Computed values

crystal  space group  case  functional  remark  calculated band-gap energy [eV]  experiment
PdTeSe  P3m1  (11-20) facet, 3.9 Å thick  DFT (PBE)  -  0.2  -
In2Si2O7  C2/m  (110) surface, 15.4 Å film  HSE06@PBE  -  4.4  -
PbBrI  P3m1  -  HSE06@PBE  -  3.1  -
ordered W0.6Mo0.4  Fmmm  (010) facet, 6.8 Å thick  DFT (PBEsol)  -  0.0  -
SnGeSi  C2/m  -  DFT (PBE)  doubtful: so small a gap may close between the k-points  0.1  -
ordered In0.5Ga0.5Se  P3m1  isolated sheet, 4-layer slab  HSE06@PBE  -  1.3  -
AlBN2  R3m  (11-20) facet, 4.3 Å thick  HSE06@PBE  -  2.5  -
BiTeCl  P63mc  isolated sheet, 2-layer slab  HSE06@PBE  -  1.6  bulk BiTeCl (polar hexagonal layered, P63mc): band gap = 0.7 eV (optical spectroscopy)
rutile HfO2  P42/mnm  (100) surface, 12.0 Å film  DFT (PBEsol)  -  4.1  bulk HfO2 (phase not stated): band gap = 5.68 eV
Al2BN3  Amm2  -  HSE06@PBE  -  3.8  -
Cd5Se4Te  I-4m2  -  TPSS  -  0.6  CdSe0.8Te0.2 (alloy, P63mc): band gap = 1.56 eV (film, optical absorption)
In4GaP5  R3m  (11-20) surface, 4.1 Å film  HSE06+D3(BJ)-ATM  -  2.5  bulk Ga0.2In0.8P (alloy, F-43m): band gap = 1.54 eV (single crystal, 300 K, direct, absorption)
CaC2-type BaO2  -  (001) facet, 6.8 Å thick  HSE06@PBE  -  4.2  -
InSe  R3m  isolated sheet, 3-layer slab  HSE06@PBE  -  1.4  InSe (layered, R3m): optical gap = 1.73 eV (few layers, 3 layers, 8 K, photoluminescence)
beta-SbO2  C2/c  (001) facet, 9.1 Å thick  LAK  -  0.0  bulk SbO2 (phase not stated): optical gap = 2.95 eV (UV spectroscopy)
ordered Hf0.5Zr0.5O2  P21/m  (010) facet, 5.4 Å thick  HSE06@PBE  -  4.9  -